First-principles data

In the lab, LaSO (Cmce) shows an optical gap of 2.56 eV (the onset of absorption within the sulphur pairs, at an unstated temperature, by diffuse reflectance, on a powder). Within DFT (PBE), a (110)-oriented LaSO surface (space group Cmce, #64) (8.1 Å thick film) is found to have a calculated bandgap energy of 1.94 eV.
Experiment gives bulk RbF (Fm-3m) a band gap of 10.3 eV. Within HSE06@PBE, a (001)-oriented rock salt RbF surface (space group Fm-3m, #225) (17.2 Å thick film) is found to have a calculated bandgap energy of 6.80 eV.